Calculated properties

Task: estimate the DFT-LDA result for Ti3Ta3Al2C4 in P3m1 (biaxially strained by +1% in the (10-10) plane).
Answer: density of states N(E) averaged over approximately E_F ± 0.4 eV 0.327 states/eV per atom

Task: estimate the Tersoff (force field) result for SiGe in R-3m (+3% uniaxial strain along [11-20], other dimensions held).
Answer: lowest zone-center optical phonon frequency (negative if imaginary) 138.3 cm^-1

Q: What does SCAN give for lithium monoarsenide in P63/mmc?
A: The average Fermi velocity is 6.148 10⁵ m/s.

Q: What does GGA-PBE give for a sheet of ZrSnS2Se2 (biaxially strained in plane by +0.5%)?
A: The average distance from each atom to its closest neighbor is 2.636 Å, the z_max − z_min of the atomic positions is 3.216 Å, the shortest bond length from Zr to its first coordination sphere is 2.576 Å and the maximum first-shell Zr–neighbour separation r_max is 2.781 Å.

Q: What does GGA-PBEsol give for IrCuAl4 in P4/mmm (remark: doubtful: it includes the strain energy of another functional's geometry)?
A: The ΔH_f is -0.33 eV/atom.

Task: estimate the GGA-PBE result for Ga4N3P in P3m1.
Answer: lattice parameter along the a axis 3.371 Å, c-axis lattice parameter 11.21 Å, density ρ 5.299 g/cm³, average distance from each atom to its closest neighbor 2.017 Å, shortest bond length from P to its first coordination sphere 2.239 Å and maximum first-shell P–neighbour separation r_max 2.385 Å

Task: estimate the GGA-PBEsol result for TiSi7C8 in P3m1 (biaxially strained by -1.5% in the (0001) plane).
Answer: computed smallest valence-to-conduction band gap at the same k-point 1.419 eV

Task: estimate the PET-MAD-S 1.6 (machine-learned potential) result for Cd3Cu5 in Pmm2.
Answer: average volume per atom 15.0 A^3/atom

Q: What does GGA-PBE give for LiAgMn2O4 in P2/m (FM ordering)?
A: The maximum site-projected spin moment is 3.583 μB.

Q: What does PET-MAD-S 1.6 (machine-learned potential) give for Li2PdAl in F-43m (same cell size and shape as Li2AgAl)?
A: The v_L (polycrystal) is 4.353 km/s, the speed of sound (shear waves, polycrystal) is 2.389 km/s and the elastic Debye temperature θ_D is 318.3 K.

Task: estimate the PET-OMAD-S+D3(BJ) (machine-learned potential) result for MgCd2ZnTe4 in I-4.
Answer: lowest zone-center optical phonon frequency (negative if imaginary) 36.52 cm^-1

Task: estimate the GGA-PBE result for Nb3RuCN2 in I4mm (external pressure of 6 GPa).
Answer: average volume per atom 11.6 A^3/atom

Task: estimate the DFT-LDA result for ordered In0.5Al0.5N in P3m1 (remark: without LO-TO splitting).
Answer: maximum zone-center phonon frequency (no LO-TO splitting) 723 cm^-1

Q: What does GGA-PBEsol give for Bi2TeO6 in R-3?
A: The ΔH_f is -1.19 eV/atom.

Task: estimate the HSE06@PBE result for rhombohedral potassium niobate.
Answer: computed smallest valence-to-conduction band gap at the same k-point 5.177 eV

Q: What does r²SCAN give for a sheet of HgSbSe2S?
A: The computed smallest valence-to-conduction band gap at the same k-point is 1.123 eV.

Q: What does GGA-PBE give for CuCd4P3 in P-6m2 (external pressure of 1 GPa)?
A: The density of states N(E) averaged over approximately E_F ± 0.2 eV is 0.308 states/eV per atom.

Task: estimate the DFT-LDA result for K2AuF5 in Cmcm.
Answer: directional harmonic mean hole mass ⟨1/m_h*⟩⁻¹ 3.650 m_0

Task: estimate the rVV10 result for AlB2N3 in Fmm2 (external pressure of 1 GPa).
Answer: average volume per atom 10.2 A^3/atom

Task: estimate the r²SCAN result for YTaSe2Te2 in P-6m2.
Answer: density of states N(E) averaged over approximately E_F ± 0.4 eV 0.778 states/eV per atom

Q: What does LDA (VWN) give for ordered GeS0.5Se0.5 in P21/m?
A: The computed energy gap is 0.83 eV.
Experiment gives GeS0.5Se0.5 (alloy, Pnma) a band gap of 1.38 eV (polarised absorption and photoreflectance).

Task: estimate the r²SCAN result for LiPt2Sn in P63/mmc (biaxially strained by -0.75% in the (0001) plane).
Answer: strain component in the direction normal to (0001) 0.900 %

Q: What does GGA-PBEsol give for Fe2Ga in Cmmm (same cell size and shape as Fe2Sn)?
A: The density of states N(E) averaged over approximately E_F ± 0.4 eV is 1.025 states/eV per atom and the maximum site-projected spin moment is 2.089 μB.

Q: What does GGA-PBEsol give for CsLiTa2O6 in Fm-3m?
A: The average volume per atom is 13.0 A^3/atom.